Q: What does DFT (r2SCAN) give for ZnBeS2 (P-4m2)?
A: The strongest Raman line is 151 cm-1, the strongest Raman line percent of area is 46, the strongest Raman line efficiency is 130 ×10⁻⁹ per cm per sr, the total Raman efficiency is 280 ×10⁻⁹ per cm per sr and the mean electronic permittivity is 5.21.

Task: estimate the DFT (r2SCAN) result for SrYAl3O7 (Cmm2).
Answer: strongest Raman line 611 cm-1, strongest Raman line percent of area 9, strongest Raman line efficiency 7.7 ×10⁻⁹ per cm per sr, total Raman efficiency 87 ×10⁻⁹ per cm per sr and mean electronic permittivity 3.05

Q: What does DFT (r2SCAN) give for Lu(CH3ON)2(HCO2)3 (C2)?
A: The strongest Raman line is 77 cm-1, the strongest Raman line percent of area is 8, the strongest Raman line efficiency is 50 ×10⁻⁹ per cm per sr, the total Raman efficiency is 620 ×10⁻⁹ per cm per sr and the mean electronic permittivity is 2.59.

Q: What does DFT (r2SCAN) give for CuZn3InS5 (P1)?
A: The strongest Raman line is 282 cm-1, the strongest Raman line percent of area is 14, the strongest Raman line efficiency is 600 ×10⁻⁹ per cm per sr, the total Raman efficiency is 4200 ×10⁻⁹ per cm per sr and the mean electronic permittivity is 6.23.

Task: estimate the r2SCAN+rVV10 and r2SCAN result for BaSrMgAsP (Cmc21).
Answer: strongest Raman line 290 cm-1, strongest Raman line percent of area 16, strongest Raman line efficiency 460 ×10⁻⁹ per cm per sr, total Raman efficiency 2800 ×10⁻⁹ per cm per sr and mean electronic permittivity 7.48

Task: estimate the r2SCAN+rVV10 and r2SCAN result for RbSn2Cl5 (I4/mcm).
Answer: strongest Raman line 119 cm-1, strongest Raman line percent of area 37, strongest Raman line efficiency 520 ×10⁻⁹ per cm per sr, total Raman efficiency 1400 ×10⁻⁹ per cm per sr and mean electronic permittivity 3.92

Task: estimate the DFT (r2SCAN) result for BGO (Bi4Ge3O12).
Answer: strongest Raman line 200 cm-1, strongest Raman line percent of area 24, strongest Raman line efficiency 300 ×10⁻⁹ per cm per sr, total Raman efficiency 1300 ×10⁻⁹ per cm per sr and mean electronic permittivity 4.20
As measured, it has an electronic permittivity of 4.335 (cubic eulytite, single crystal, 300 K, IR reflectivity).

Task: estimate the DFT (r2SCAN) result for YScIn2O6 (R3).
Answer: strongest Raman line 382 cm-1, strongest Raman line percent of area 20, strongest Raman line efficiency 60 ×10⁻⁹ per cm per sr, total Raman efficiency 300 ×10⁻⁹ per cm per sr and mean electronic permittivity 4.23

Task: estimate the DFT (r2SCAN) result for chalcopyrite InGaP2 (I-42d).
Answer: strongest Raman line 313 cm-1, strongest Raman line percent of area 28, strongest Raman line efficiency 480 ×10⁻⁹ per cm per sr, total Raman efficiency 1700 ×10⁻⁹ per cm per sr and mean electronic permittivity 9.60

Q: What does DFT (r2SCAN) give for YBO2Se (Cmc21)?
A: The strongest Raman line is 188 cm-1, the strongest Raman line percent of area is 39, the strongest Raman line efficiency is 100 ×10⁻⁹ per cm per sr, the total Raman efficiency is 270 ×10⁻⁹ per cm per sr and the mean electronic permittivity is 3.93.

Task: estimate the r2SCAN+rVV10 and r2SCAN result for Bi2TeS2 (R3m).
Answer: strongest Raman line 244 cm-1, strongest Raman line percent of area 23, strongest Raman line efficiency 30000 ×10⁻⁹ per cm per sr, total Raman efficiency 130000 ×10⁻⁹ per cm per sr and mean electronic permittivity 14.99

Task: estimate the DFT (r2SCAN) result for NdCuW2O8 (P-1).
Answer: strongest Raman line 913 cm-1, strongest Raman line percent of area 32, strongest Raman line efficiency 1900 ×10⁻⁹ per cm per sr, total Raman efficiency 6000 ×10⁻⁹ per cm per sr and mean electronic permittivity 4.85

Task: estimate the r2SCAN+rVV10 and r2SCAN result for AlPS4 (P-42c).
Answer: strongest Raman line 426 cm-1, strongest Raman line percent of area 43, strongest Raman line efficiency 1000 ×10⁻⁹ per cm per sr, total Raman efficiency 2400 ×10⁻⁹ per cm per sr and mean electronic permittivity 4.14

Q: What does DFT (r2SCAN) give for Li2SiF6 (P321)?
A: The strongest Raman line is 662 cm-1, the strongest Raman line percent of area is 62, the strongest Raman line efficiency is 14 ×10⁻⁹ per cm per sr, the total Raman efficiency is 22 ×10⁻⁹ per cm per sr and the mean electronic permittivity is 1.93.

Q: What does DFT (r2SCAN) give for CuAlGeS4 (I-4)?
A: The strongest Raman line is 316 cm-1, the strongest Raman line percent of area is 27, the strongest Raman line efficiency is 1900 ×10⁻⁹ per cm per sr, the total Raman efficiency is 7200 ×10⁻⁹ per cm per sr and the mean electronic permittivity is 6.12.

Q: What does DFT (r2SCAN) give for SrLa3MgAlO8 (Amm2)?
A: The strongest Raman line is 457 cm-1, the strongest Raman line percent of area is 14, the strongest Raman line efficiency is 35 ×10⁻⁹ per cm per sr, the total Raman efficiency is 250 ×10⁻⁹ per cm per sr and the mean electronic permittivity is 4.25.

Task: estimate the r2SCAN+rVV10 and r2SCAN result for LiCaBi (Pnma).
Answer: strongest Raman line 257 cm-1, strongest Raman line percent of area 38, strongest Raman line efficiency 2500 ×10⁻⁹ per cm per sr, total Raman efficiency 6400 ×10⁻⁹ per cm per sr and mean electronic permittivity 10.51

Q: What does DFT (r2SCAN) give for Al4TiO8 (C2/m)?
A: The strongest Raman line is 895 cm-1, the strongest Raman line percent of area is 32, the strongest Raman line efficiency is 67 ×10⁻⁹ per cm per sr, the total Raman efficiency is 210 ×10⁻⁹ per cm per sr and the mean electronic permittivity is 3.48.

Q: What does DFT (r2SCAN) give for InAl2F9 (P321)?
A: The strongest Raman line is 186 cm-1, the strongest Raman line percent of area is 71, the strongest Raman line efficiency is 27 ×10⁻⁹ per cm per sr, the total Raman efficiency is 38 ×10⁻⁹ per cm per sr and the mean electronic permittivity is 2.02.

Q: What does r2SCAN+rVV10 and r2SCAN give for Ge2SeS (R3m)?
A: The strongest Raman line is 279 cm-1, the strongest Raman line percent of area is 42, the strongest Raman line efficiency is 1900 ×10⁻⁹ per cm per sr, the total Raman efficiency is 4400 ×10⁻⁹ per cm per sr and the mean electronic permittivity is 8.35.

Task: estimate the DFT (r2SCAN) result for Li4TaNb3O12 (R3).
Answer: strongest Raman line 619 cm-1, strongest Raman line percent of area 18, strongest Raman line efficiency 870 ×10⁻⁹ per cm per sr, total Raman efficiency 4900 ×10⁻⁹ per cm per sr and mean electronic permittivity 4.86

Q: What does r2SCAN+rVV10 and r2SCAN give for AgAlSiTe4 (I-4)?
A: The strongest Raman line is 91 cm-1, the strongest Raman line percent of area is 26, the strongest Raman line efficiency is 5400 ×10⁻⁹ per cm per sr, the total Raman efficiency is 21000 ×10⁻⁹ per cm per sr and the mean electronic permittivity is 8.69.

Task: estimate the DFT (r2SCAN) result for Mg2Zn3SeS4 (I-4m2).
Answer: strongest Raman line 68 cm-1, strongest Raman line percent of area 35, strongest Raman line efficiency 27 ×10⁻⁹ per cm per sr, total Raman efficiency 77 ×10⁻⁹ per cm per sr and mean electronic permittivity 4.81

Task: estimate the DFT (r2SCAN) result for SrWN3 (P1).
Answer: strongest Raman line 90 cm-1, strongest Raman line percent of area 17, strongest Raman line efficiency 5300 ×10⁻⁹ per cm per sr, total Raman efficiency 32000 ×10⁻⁹ per cm per sr and mean electronic permittivity 7.23

Task: estimate the DFT (r2SCAN) result for MgZn4S5 (P3m1).
Answer: strongest Raman line 76 cm-1, strongest Raman line percent of area 29, strongest Raman line efficiency 20 ×10⁻⁹ per cm per sr, total Raman efficiency 71 ×10⁻⁹ per cm per sr and mean electronic permittivity 5.03

Task: estimate the DFT (r2SCAN) result for Rh2O3(II)-type Ga2O3.
Answer: strongest Raman line 619 cm-1, strongest Raman line percent of area 15, strongest Raman line efficiency 8.4 ×10⁻⁹ per cm per sr, total Raman efficiency 56 ×10⁻⁹ per cm per sr and mean electronic permittivity 4.21
When Ga2O3 (β, C2/m) is measured, the electronic permittivity is 3.6.

Q: What does DFT (r2SCAN) give for orthorhombic Ag2SO4 (Fddd)?
A: The strongest Raman line is 962 cm-1, the strongest Raman line percent of area is 60, the strongest Raman line efficiency is 250 ×10⁻⁹ per cm per sr, the total Raman efficiency is 420 ×10⁻⁹ per cm per sr and the mean electronic permittivity is 3.35.

Task: estimate the DFT (r2SCAN) result for Ba3In2O6 (I4/mmm).
Answer: strongest Raman line 559 cm-1, strongest Raman line percent of area 45, strongest Raman line efficiency 210 ×10⁻⁹ per cm per sr, total Raman efficiency 470 ×10⁻⁹ per cm per sr and mean electronic permittivity 4.25

Q: What does r2SCAN+rVV10 and r2SCAN give for C2H2CaO4 (P43212)?
A: The strongest Raman line is 108 cm-1, the strongest Raman line percent of area is 23, the strongest Raman line efficiency is 89 ×10⁻⁹ per cm per sr, the total Raman efficiency is 380 ×10⁻⁹ per cm per sr and the mean electronic permittivity is 2.43.

Task: estimate the r2SCAN+rVV10 and r2SCAN result for Cd4BeTe5 (I-4).
Answer: strongest Raman line 64 cm-1, strongest Raman line percent of area 34, strongest Raman line efficiency 1300 ×10⁻⁹ per cm per sr, total Raman efficiency 3800 ×10⁻⁹ per cm per sr and mean electronic permittivity 7.47

Q: What does DFT (r2SCAN) give for CaF2 (Pnma)?
A: The strongest Raman line is 246 cm-1, the strongest Raman line percent of area is 17, the strongest Raman line efficiency is 5.7 ×10⁻⁹ per cm per sr, the total Raman efficiency is 34 ×10⁻⁹ per cm per sr and the mean electronic permittivity is 2.33.
In experiments on CaF2 (fluorite, Fm-3m), the electronic permittivity is 2.06 (above 10^12 Hz).

Task: estimate the DFT (r2SCAN) result for BaS3O9 (P21).
Answer: strongest Raman line 153 cm-1, strongest Raman line percent of area 17, strongest Raman line efficiency 81 ×10⁻⁹ per cm per sr, total Raman efficiency 490 ×10⁻⁹ per cm per sr and mean electronic permittivity 2.44